First-principles data

Compound	Space group	Case	Theory	Remark	Result	expt.
Cs₃LaI₆	P4₂/m, #84	Rb_Cs center (next to 2 Cs and 8 I), 1 in 12	PET-OMAD-S (machine-learned potential)	-	substitution energy 0.18 eV	-
Cu₃AuIn₈	P422, #89	-	r²SCAN+SOC	doubtful: it includes the strain energy of another functional's geometry	formation energy -0.08 eV per atom	-
HfTiSSe₃	Pm, #6	-	HSE06+D3(BJ)	-	calculated band gap 0.52 eV	-
Ta₃NbCo₈	P4̄m2, #115	V_Ta× center (next to 12 Co, 2 Nb and 2 Ta), 24-atom cell	DFT (r2SCAN)	-	mean outward shift of the defect site's first shell of neighbours -0.050 Å; largest shift of a host atom 0.199 Å	-
Cd₃Zn₃SeTe₅	P3m1, #156	V_Te× center (site 4 of 5), 36-atom cell, from the pure elements	DFT (PBEsol)	-	formation energy 2.19 eV	-
Gd₂CCl	R3̄m, #166	-	DFT (PBEsol)	-	lattice constant a 3.646 Å; lattice constant c 20.04 Å; density 7.817 g/cm³; mean distance to the nearest neighbour 2.589 Å; shortest distance between two atoms 2.475 Å	a = 3.69, c = 20.308 Å (X-ray powder diffraction)
MgCdZnSe₃	Imm2, #44	Fe_Zn center, 1 in 5	hybrid DFT (HSE06)	-	calculated widest gap near the Fermi level 2.313 eV; calculated gap between filled and empty levels 2.313 eV; net spin moment of the cell 4 μB; largest spin moment on one atom 3.564 μB	-
Hf₃Zr₂C₂N₃	I4mm, #107	V_N× center (site 3 of 3), 50-atom cell	r²SCAN-L	-	density of states within about 0.4 eV of the Fermi level 0.265 states/eV per atom	-